SnIn₂FeO₆ (space group No. 148), ferromagnetically ordered | HSE06 | calculated band gap 0.00 eV
AlFe₂V (space group No. 123) | PBEsol | formation energy from the elements -0.43 eV atom⁻¹
Co₄FeSi₂ (space group No. 166) | PET-OMat-S (machine-learned potential) | atomic volume 11.6 Å³/atom
Ta3NbW2Ag2 (space group Pmm2) | r²SCAN | maximum distance from W to its first-shell neighbors 2.765 Å
AuCdP (space group No. 194) | SCAN | atomic volume 19.5 Å³/atom
Al₅Cu₃Ru (space group No. 119), under uniaxial strain of +2.4% in the [100] direction | PBEsol | atomic volume 15.5 Å³/atom
Hg₂SiSe₄ (space group No. 121) | SG4 | modulus of rigidity (Hill average) 13.26 GPa | aggregate Young's modulus Y (VRH) 34.49 GPa | C11 41.24 GPa | C12 17.65 GPa | C13 25.53 GPa
cadmium metastannate (space group No. 167) | WC | harmonic mean of the directional hole effective masses 2.111 m_e
MgPb₅Se₃Te₃ (space group No. 156) | PBEsol | atomic volume 29.3 Å³/atom
CoAl2Si2 (space group C2/m) | r²SCAN | atomic volume 13.9 Å³/atom
Sn₂CdPbSe₄ (space group No. 10) | r²SCAN | density ρ 6.760 g/cm^3 | average nearest-neighbour interatomic distance 2.960 Å | unit cell dimension a 7.315 Å | b lattice parameter 4.232 Å | unit-cell parameter c 7.347 Å | ∠(a, c) of the conventional cell 109.5 deg
Ni₇CoB₄ (space group No. 35) | HSE06 | calculated band gap 0.00 eV
NiTlTe (space group C2/m) | r2SCAN+rVV10 | atomic volume 24.1 Å³/atom
NiLaO₂ (space group No. 123) | LDA (remark: doubtful) | net magnetic moment μ 0.00 μB/atom
WZr₈ (space group No. 139), +1% (001) biaxial strain | r²SCAN | near-Fermi-level density of states (DOS, window half-width ≈ 0.2 eV) 1.497 states/eV per atom | E(ε) − E(0) 1.279 meV per atom | average in-plane stress (σxx + σyy)/2 (tensile > 0) 1.056 GPa
La2PdNiSn2 (space group P-6m2) | PET-OMat-S (machine-learned potential) (remark: doubtful: it relaxed to a cell whose proportions differ from the given one's by over 8%) | atomic volume 25.0 Å³/atom
Ni₈Sb₂P (space group No. 12) | PET-OMat-S (machine-learned potential) | modulus of rigidity (Hill average) 47.89 GPa | aggregate Young's modulus Y (VRH) 130.4 GPa | ν_VRH 0.361 | polycrystalline longitudinal sound velocity 5.008 km/s | aggregate shear-wave velocity VS 2.334 km/s | elastic Debye temperature θD 334.7 K
Pd₃Y₂Zn (space group No. 123) | OFR2 (remark: doubtful: the k-mesh, or the interpolation on it, may be too coarse) | near-Fermi-level density of states (DOS, window half-width ≈ 0.2 eV) 0.481 states/eV per atom
C₇H₆ClNO₂ (space group No. 2), under an applied pressure of 1.5 GPa | DD-r2SCANH | calculated minimum direct band gap 6.106 eV
Cu₅Fe₃ (space group No. 10), under an applied pressure of 4 GPa | HSE06 | calculated band gap 0.00 eV
CdRb₂GeSe₄ (space group No. 82), +4.5% [100]/[001] shear strain | PET-OMAD-S (machine-learned potential) | E(ε) − E(0) 1.417 meV per atom | shear component of the stress tensor 0.319 GPa
V7Ru (space group I4/mmm) | optB88-vdW | near-Fermi-level density of states (DOS, window half-width ≈ 0.2 eV) 1.108 states/eV per atom
ZnFe₄Ta (space group No. 216) | HSE06 (remark: doubtful) | B0 126 GPa
PdPtSi₂ (space group No. 11), +2.4% (010) biaxial strain | PET-OMAD-S (machine-learned potential) | E(ε) − E(0) 7.966 meV per atom | average in-plane stress (σxx + σyy)/2 (tensile > 0) 3.645 GPa
PdZrGe (space group No. 187) | LDA (remark: doubtful: it includes the strain energy of another functional's geometry) | formation energy from the elements -0.88 eV atom⁻¹
SnCs₂IClBr₂ (space group No. 6) | PBEsol (remark: without LO-TO splitting) | ω_max(Γ) 179 cm-1
ScCoBC (space group Pm), Pm order with 100% unlike pairs | AM05 | near-Fermi-level density of states (DOS, window half-width ≈ 0.4 eV) 0.623 states/eV per atom
Ru₂CaBaO₆ (space group No. 31), under an applied pressure of 2.5 GPa | PBEsol+DMFT | calculated band gap 0.00 eV
Sn₂RuNiSr (space group No. 129) | PET-OMat-S (machine-learned potential) | lowest zone-center optical phonon frequency (negative if imaginary) -35.83 cm-1
Cd8S5Se2Te (space group P3m1) | HSE06 | density ρ 5.075 g/cm^3 | average nearest-neighbour interatomic distance 2.586 Å | unit cell dimension a 4.265 Å | unit-cell parameter c 27.94 Å | mean distance d_avg of the 4 nearest atoms from the Cd site 2.617 Å
MgBa₂B₂O₆ (space group No. 166) | HSE06 | calculated minimum direct band gap 6.637 eV
B19 TiPd (space group Pmma), -1.2% uniaxial strain along [100] | SevenNet-l3i5 (machine-learned potential) | atomic volume 15.8 Å³/atom; vs experiment: unstrained TiPd (Pm-3m): volume = 16.08 Å³/atom (diffraction)